Computed values

When Mg1 S3 Zn2 in I-4m2, no. 119 ([001], [110] shear strain component = +2.25%) is calculated with GW (G₀W₀@r2SCAN), the theoretical smallest direct gap is 3.929 eV.
When NaTaN2 in I-42d is calculated with evGW0@r2SCAN, the theoretical smallest direct gap is 4.028 eV.
When Al1 As3 Ga2 in I-4m2, no. 119 ((001) plane strained biaxially by -1%) is calculated with GLLB-SC, the theoretical smallest direct gap is 1.667 eV.
We ran OFR2 on ordered Ba0.75Sr0.25C2 in C2, no. 5 ([100], [010] shear strain component = +5.4%) and found that its theoretical smallest direct gap is 2.371 eV.
In the lab, unstrained AlN (adamantine, P63mc) shows a band gap of 6.2 eV (300 K). We ran BLYP on wurtzite AlN in P63mc (+2.25% shear strain between [0001] and [1-100]) and found that its theoretical smallest direct gap is 4.543 eV.
When Al4 Ga3 In1 Sb8 in R3m, no. 160 is calculated with HSE06, the theoretical smallest direct gap is 0.865 eV and the hole mass (harmonic mean over directions) is 0.196 m_e.
We ran HSE06+D3 on F1 H1 in Cmc2_1, no. 36 (at 1 GPa) and found that its theoretical smallest direct gap is 10.49 eV.
When Au1 La1 O2 in R-3m, no. 166 is calculated with HSE06, the theoretical smallest direct gap is 3.842 eV.
We ran HSEsol on Ge1 Se5 Zn4 in I4, no. 79 and found that its theoretical smallest direct gap is 1.726 eV and its hole mass (harmonic mean over directions) is 0.488 m_e.
When PbSi5C6 in P31m is calculated with HSE06, the theoretical smallest direct gap is 3.475 eV and the hole mass (harmonic mean over directions) is 0.605 m_e.
When Br1 F1 I1 La1 in R3m, no. 160 is calculated with DD-PBE0, the theoretical smallest direct gap is 4.933 eV.
When Ge1 O4 Pb1 in Pnc2, no. 30 is calculated with HSE06, the theoretical smallest direct gap is 1.648 eV.
As measured, MgTe (P63mc) has a band gap of 3.49 eV (β, wurtzite, direct). When wurtzite MgTe in P63mc is calculated with HSE06, the theoretical smallest direct gap is 3.307 eV.
We ran HSE06 on C3 Ge1 Si4 in I-42m, no. 121 (+1% [110] uniaxial strain, lateral dimensions fixed) and found that its theoretical smallest direct gap is 0.765 eV, its energy relative to the unstrained cell is 1.459 meV/atom and its uniaxial stress, positive in tension is 3.776 GPa.
We ran GLLB-SC on Al2 In1 N3 in P3m1, no. 156 (+1% uniaxial strain parallel to [0001]) and found that its theoretical smallest direct gap is 2.227 eV.
We ran evGW0@r2SCAN on Ag1 Br4 Cs5 in I4/mmm, no. 139 and found that its theoretical smallest direct gap is 3.816 eV.
When ordered In0.4Al0.6P in Imm2, no. 44 (same cell size and shape as In2Al3As5) is calculated with HSE06, the theoretical smallest direct gap is 2.074 eV.
We ran MGGAC on K3 Nb1 S4 in I-43m, no. 217 (same cell size and shape as Tl3NbS4) and found that its theoretical smallest direct gap is 2.829 eV.
Measurements on unstrained CuSbS2 (orthorhombic chalcostibite, Pnma) find a smallest direct gap of 1.41 eV (powder, UV-VIS-NIR diffuse reflectance). When chalcostibite CuSbS2 ((001) plane strained biaxially by -0.8%) is calculated with PBEsol, the theoretical smallest direct gap is 0.992 eV.
As measured, Cu2 S4 Si1 Zn1 (wurtz-stannite, Pmn21) has a smallest direct gap of 3.32 eV (300 K). When Cu2 S4 Si1 Zn1 in Pc, no. 7 is calculated with r2SCAN+rVV10, the theoretical smallest direct gap is 2.155 eV.
When Cs2CaCl4 in I4/mmm is calculated with r2SCAN, the theoretical smallest direct gap is 5.900 eV.
When As2 Cs1 K1 O4 in C2, no. 5 is calculated with HSE06, the theoretical smallest direct gap is 3.957 eV.
We ran HISS on Be4 Cs1 P3 in P4/mmm, no. 123 (at 16 GPa) and found that its theoretical smallest direct gap is 1.355 eV.
When Ba1 O6 Se2 Sr1 in R-3, no. 148 (+1.5% uniaxial strain parallel to [1-100]) is calculated with PBEsol, the theoretical smallest direct gap is 4.349 eV.
When Ba2 Ge1 O4 in I4/mmm, no. 139 is calculated with GW (G₀W₀@PBEsol), the theoretical smallest direct gap is 4.626 eV.
Experimentally, unstrained Cu2O (cuprite, Pn-3m) has a band gap of 2.06 eV. When cuprite Cu2O (-3% uniaxial strain parallel to [110]) is calculated with B3LYP, the theoretical smallest direct gap is 2.445 eV.
We ran PBEsol on Br4 Cl2 Rb2 Zr1 in C2/m, no. 12 (-1% uniaxial strain parallel to [010]) and found that its theoretical smallest direct gap is 2.832 eV.
We ran LDA+U on Ba1 Cu1 Se3 Y1 in Cmcm, no. 63 ((001) plane strained biaxially by -2%) and found that its theoretical smallest direct gap is 1.256 eV.
We ran HSE06 on Br2 Hf1 I4 Tl2 in C2/m, no. 12 and found that its theoretical smallest direct gap is 3.116 eV.
When In3 Os1 in P4_2/mnm, no. 136 is calculated with HISS, the theoretical smallest direct gap is 1.400 eV.
When Na1 O2 Y1 in P6_3/mmc, no. 194 is calculated with r2SCAN, the theoretical smallest direct gap is 4.798 eV.
When Li2ZnSiS4 in I-42m is calculated with HSE06, the theoretical smallest direct gap is 4.119 eV and the hole mass (harmonic mean over directions) is 1.160 m_e.